| formula | symmetry | system | experiment | method | remark | result |
|---|---|---|---|---|---|---|
| NaSbO₂ (sodium antimonite) | #15 | neutral V_{O}, simulation box of 32 atoms | - | HSE06@PBE | - | computed largest gap near EF 1.368 eV; computed HOMO-LUMO gap 1.368 eV |
| YTaO₄ (yttrium tantalate) | #4 | (100)-oriented surface, 15.3-Å-thick slab | - | HSE06@PBE | - | EA 3.23 eV |
| In₂SeS | #164 | - | - | PBE+D3(BJ) | - | electron band mass 0.10 m0 |
| HfSeTe | #156 | nanosheet, 2 layers thick | - | optB86b-vdW | - | DOS within ~0.2 eV of EF 0.196 states/eV per atom |
| rock salt calcium selenide (110) | - | 8.3-Å-thick slab | bulk CaSe (NaCl type, Fm-3m): band gap = 3.85 eV (single crystal, 2 K, indirect, X conduction band to Gamma valence band) | r2SCAN meta-GGA | - | computed band gap Eg 2.49 eV |
| NaGa₃ | #225 | - | - | MACE-MPA-0 (machine-learned potential) | - | volume 20.4 Å3/atom |
| zinc blende ZnSe (110) | #216 | 6.1-Å-thick slab | electron affinity = 4.12 eV ((110) face, photoemission ionisation energy minus band gap) | PBEsol+D3(BJ) | - | EA 3.82 eV |
| Cu₃Ga (0001) | #194 | 8.5-Å-thick slab | - | revPBE+D3(BJ) | - | DOS within ~0.2 eV of EF 0.358 states/eV per atom |
| LuIn3 | Pm-3m | (111) surface, 10.4 Å film | - | r2SCAN meta-GGA | - | work function Φ 4.11 eV |
| GaAl₃N₄ | #8 | - | GaAl3N4 (alloy, P63mc): band gap = 5.2 eV (film, doped, 295 K, photoluminescence) | DFT (PBEsol) | - | computed minimum direct band gap 3.430 eV |
| 1T-TiSe2 | P-3m1 | - | - | rSCAN | - | DOS within ~0.2 eV of EF 0.247 states/eV per atom; mean magnitude of the group velocity on the Fermi surface 3.970 10⁵ m/s |
| InGa₄As₄Sb (112̄0) | #160 | 8.3-Å-thick slab | - | HSEsol | - | EA 3.82 eV |
| wurtzite gallium nitride | - | neutral V_{Ga}, simulation box of 36 atoms | undoped GaN (P63mc): band gap = 3.34 eV | DFT (PBEsol) | - | computed largest gap near EF 1.391 eV; computed HOMO-LUMO gap 0.000 eV |
| Fe2Co5 | - | (100) film, about 8 Å thick ({310} on the underlying cubic axes), with Ru for the outermost Fe | - | DFT (PBE) | - | work function Φ 4.52 eV |
| LiAsF₆ (lithium hexafluoroarsenate) | #148 | - | - | WC | - | computed largest gap near EF 4.676 eV; computed HOMO-LUMO gap 4.676 eV |
| SnSiGeO₆ | #1 | neutral V_{O} (site 5 of 6), 27-site supercell, all Δμ = 0 relative to the elemental phases | - | MACE-MPA-0 (machine-learned potential) | - | formation energy 3.37 eV |
| fcc nickel (001) | - | 8.7-Å-thick slab | - | DFT (PBEsol) | doubtful | net magnetization 0.64 μB/atom |
| Mo₄SSe₇ | #6 | neutral Moᵢ, 24-site supercell, all Δμ = 0 relative to the elemental phases | - | DFT (PBEsol) | doubtful: it includes the strain energy of another functional's geometry | formation energy 2.96 eV |
| Sn₂S₃Se | #12 | nanosheet, 1-layer | - | HSE06@PBE | doubtful | EA 5.09 eV |
| GaAl₂N₃ | #3 | O_{N} (next to 2 Al and 2 Ga), site fraction 1/12 | - | r2SCAN meta-GGA | - | substitution energy E_sub -0.34 eV |
| Al₈P₃As₂Sb₃ | #6 | - | - | DFT-LDA | doubtful: it includes the strain energy of another functional's geometry | heat of formation -0.34 eV atom⁻¹ |
| CsCl-type RbBr | Pm-3m | (110) surface, 8.6 Å film | - | DFT (PBEsol) | - | E_vac − E_VBM 5.22 eV |
| Mn₂Fe₂Co | #8 | - | - | DFT (PBEsol) | - | heat of formation 0.02 eV atom⁻¹ |
| CdZnGeO₄ | #51 | - | - | mBJ | doubtful | mh* (harmonic average over directions) 1.892 m0 |
| In2Sb2Se3Te3 | Imm2 | - | - | DFT (PBEsol) | - | heat of formation -0.18 eV atom⁻¹ |
| wurtzite AlN | P63mc | (10-10) surface, 5.4 Å film | - | DFT-LDA | doubtful: it includes the strain energy of another functional's geometry | surface energy per unit area 2.46 J/m^2 |
| FeCoNiPt | #44 | - | - | EAM (force field) | - | shear modulus (VRH average) 49.80 GPa; polycrystalline Young's modulus (Hill) 136.7 GPa; maximum phonon frequency at Γ (simulation cell) 290.3 cm^-1 |
| Ga₃Sc₂AlPN₅ | #143 | - | - | DFT-LDA | doubtful: it includes the strain energy of another functional's geometry | mixing energy relative to Ga₃Sc₂AlN₆ and Ga₃Sc₂AlP₆ in the P31m structure -17.93 meV atom⁻¹ |
| Sc₂Se₂Te | #160 | nanosheet, 3 layers thick | - | rev-vdW-DF2 | doubtful | E_vac − E_VBM 5.61 eV |
| Ge₃Si₃N₈ | #44 | neutral V_{Ge} (4-fold site), 28-site supercell, all Δμ = 0 relative to the elemental phases | - | DFT (PBEsol) | doubtful: it includes the strain energy of another functional's geometry | formation energy 7.78 eV |
| zinc blende indium antimonide | - | Cd_{In}, site fraction 1/16 | - | r2SCAN meta-GGA | doubtful | net magnetic moment of the simulation cell (spin only) 0.153 μB; max. atomic spin moment ms 0.008 μB |
| Sr₂HfZrN₄ | #12 | - | - | DFT (PBEsol) | - | shear modulus (VRH average) 120.2 GPa; polycrystalline Young's modulus (Hill) 290.6 GPa |